trigonal Al2NP [P3m1] by DFT-PBEsol (remark: without LO-TO splitting) -> highest zone-center phonon frequency 720 cm-1
trigonal GaSiO3 [P-31m] by DFT-PBEsol -> volume 11.5 Å³/atom
tetragonal La2ScAg3 [P4/mmm] by PET-OMat-S (machine-learned potential) (remark: without LO-TO splitting) -> highest zone-center phonon frequency 158 cm-1
orthorhombic ordered Ta0.5Nb0.5VO5 [Amm2] by DFT (LDA) -> formation energy -2.75 eV/atom
monoclinic Ba2GeSe4 [P2_1/m] by PET-OMat-S (machine-learned potential) (remark: without LO-TO splitting) -> highest zone-center phonon frequency 275 cm-1
monoclinic BiGaO3 [Cm] by DFT-HSE06 -> formation energy -1.56 eV/atom
cubic Rb2HgSe [Fm-3m], cell parameters taken from Cs2HgSe by GW (G0W0 from HSE06) -> calculated band gap 2.85 eV
tetragonal ZnMoO4 [I4_1/a], at p = 4 GPa by DFT-PBEsol (remark: without LO-TO splitting) -> highest zone-center phonon frequency 849 cm-1; vs expt.: ZnMoO4 (P2/c) at ambient pressure: highest zone-centre phonon = 878 cm⁻¹ (powder, FT-Raman)
tetragonal NaTaN2 [I-42d] by DFT-PBEsol -> static dielectric constant 10.7
cubic ordered CsSr0.5Ca0.5Br3 [Fm-3m] by DFT-PBEsol (remark: doubtful) -> hole mass (harmonic mean over directions) 1.430 m_e
monoclinic Mg2ZrS2O2 [Cm] by DFT (LDA) -> hole mass (harmonic mean over directions) 0.607 m_e, energy of mixing from Mg2ZrO4 and Mg2ZrS4 in the C2/m structure 73.14 meV/atom
orthorhombic Pb3Si2C3 [Fmm2] by PET-MAD-S 1.6 (machine-learned potential) (remark: without LO-TO splitting) -> highest zone-center phonon frequency 949 cm-1
tetragonal HfPt4 [I4/m] by AM05 -> density of states within about 0.2 eV of the Fermi level 0.998 states/eV per atom
tetragonal MgNa2SnS4 [I-4] by PET-OMat-S (machine-learned potential) -> formation energy -1.00 eV/atom
monoclinic ordered CsSnBr1.25Cl1.75 [Pm] by r2SCAN+D3(BJ) -> mean electron effective mass 0.83 m_e
SiTe [P63/mmc] by DFT-HSE06 -> calculated band gap 0.00 eV; vs expt.: SiTe (amorphous): optical gap = 1.24 eV (mobility edge to mobility edge transition, pump-probe reflectivity)
Zr2N2S [P-3m1] by DFT (LDA) -> volume 14.0 Å³/atom; vs expt.: volume = 14.43 Å³/atom (diffraction)
tetragonal ordered GaP0.4Sb0.6 [I-4m2] by HISS -> calculated band gap 1.11 eV; vs expt.: GaP0.4Sb0.6 (alloy, zinc blende, F-43m): band gap = 1.04 eV (film, 300 K, spectroscopic ellipsometry)
trigonal MgCd3Zn2Se6 [P3m1], +2.4% (11-20) biaxial strain by DFT-HSE06 -> lattice constant a 4.266 Å, lattice constant c 21.27 Å, density 4.899 g/cm³, mean distance to the nearest neighbour 2.583 Å, shortest distance from Se to its first shell of neighbours 2.501 Å, longest distance from Se to its first shell of neighbours 2.695 Å
rhombohedral NiAu [R-3m] by EAM (force field) -> volume 14.3 Å³/atom
tetragonal FeAgO4 [I-4] by MACE-MPA-0 (machine-learned potential) -> volume 16.0 Å³/atom
tetragonal ordered TaTiGe0.5Si0.5 [P4mm] by DFT-HSE06 -> lowest optical phonon at the zone centre (negative if imaginary) 67.56 cm⁻¹
cubic Pt7Ga [Fm-3m] by DFT-HSE06 -> calculated band gap 0.00 eV
rhombohedral ordered In0.2Ga0.2Al0.6N [R3m] by PET-MAD-S 1.6 (machine-learned potential) -> elastic constant C44 82.57 GPa, Poisson's ratio (Hill average) 0.265, Vickers hardness (empirical estimate) 15.33 GPa, longitudinal speed of sound in a polycrystal 8.138 km/s, transverse speed of sound in a polycrystal 4.601 km/s, elastic Debye temperature 672.6 K
monoclinic Au3CoNi2O6 [C2/m] by r2SCAN+rVV10 (remark: not the ground state) -> net magnetic moment 0.17 μB/atom
MgPb4Se5 [R3m] by DFT-PBEsol (remark: doubtful) -> mean electronic relative permittivity 8.235, long-wavelength refractive index (mean over directions) 2.870
triclinic LiTaO3 [P-1] by DFT-r2SCAN -> formation energy -2.88 eV/atom; vs expt.: LiTaO3 (hexagonal, R3c): formation enthalpy = -1419.2 kJ/mol (298 K)
wurtzite BeTe, +1.5% (11-20) biaxial strain by evGW0@r2SCAN -> calculated smallest direct gap 3.988 eV; vs expt.: unstrained BeTe (zinc blende, F-43m): smallest direct gap = 4.1 eV (300 K, optical reflection)
rhombohedral HgPAs [R3m] by DFT-PBEsol -> shear modulus (Hill average) 12.51 GPa, Young's modulus (Hill average) 32.26 GPa, elastic constant C11 91.87 GPa, elastic constant C12 22.68 GPa, elastic constant C13 14.53 GPa, elastic constant C33 17.40 GPa
monoclinic ordered InGaTe0.5Se2.5 [Cm] by r2SCAN+D3(BJ) -> formation energy -0.64 eV/atom
tetragonal CsInS2 [I-4m2] by DFT-HSE06 -> calculated smallest direct gap 2.787 eV
Cs2Mg2Si2O7 [P-31m] by DFT-PBEsol -> static dielectric constant 10.6